Simulation summary

Crystal, Space group, Case, Method, Remark, Result, observed
ordered HfTe₁.₅Se₀.₅, -, 2D sheet, HSEsol, "doubtful: the step to a band edge, which was taken from another method's bands, may not hold here", calculated direct band gap 0.265 eV, -
La₂RuVO₆, P4/mmm, under an applied pressure of 7.5 GPa, DFT (LDA), doubtful, magnetic moment 0.09 μB/atom, -
h-BN, P63/mmc, +1.6% uniaxial strain along [1-100], rev-vdW-DF2, -, cell parameter a 2.538 angstrom; c-axis length 6.553 angstrom; ρ_calc 2.277 g/cm3; mean nearest-neighbour distance 1.454 angstrom; shortest bond length from N to its first coordination sphere 1.454 angstrom; longest N bond length in the first coordination shell 1.467 angstrom, "unstrained BN (graphite-like layered, P63/mmc): a = 2.49 Å; unstrained BN (hexagonal, P63/mmc): density = 2.3 g/cm³ (theoretical full density)"
RuNi, C2/m, -, DFT-PBEsol, -, calculated E_gap 0.00 eV, -
ordered Ge₁.₅Sn₁.₅N₄, C2, -, PET-OMat-S (machine-learned potential), without LO-TO splitting, highest phonon wavenumber at q = 0 (without LO–TO splitting) 784 cm-1, -
TlTiOSe, Pmm2, -, DFT (LDA), -, formation energy from the elements -1.45 eV per atom, -
MgZnO2, Pmn21, -, HSE06@PBE, -, calculated E_gap 3.53 eV, "Mg0.5Zn0.5O (alloy): band gap = 4.5 eV (film, metastable solid solution)"
hcp Ag, -, "biaxial ε∥ = +0.75%, (0001) plane", DFT (LDA), -, calculated E_gap 0.00 eV, "unstrained Ag (Fm-3m): band gap = 0 eV (a metal, no gap)"
InGaAlP₃, P3m1, "biaxial ε∥ = -3%, (0001) plane", DFT-PBE, -, strain-induced change in total energy 21.18 meV/atom; mean in-plane stress (negative in compression) -5.201 GPa, -
NaAuTe, P63/mmc, +1% uniaxial strain along [0001], DFT-PBE, -, cell parameter a 4.698 angstrom; c-axis length 8.773 angstrom; ρ_calc 6.883 g/cm3; mean nearest-neighbour distance 2.971 angstrom; shortest bond length from Au to its first coordination sphere 2.712 angstrom; longest Au bond length in the first coordination shell 2.712 angstrom, "unstrained NaAuTe (P63/mmc): a = 4.567, c = 8.483 Å (diffraction)"
HfWO₄, P2₁, -, DFT-r2SCAN, -, volume per atom 10.8 Å³ per atom, -
TmMnB₂, Pnma, -, DFT-PBE, -, volume per atom 12.4 Å³ per atom, -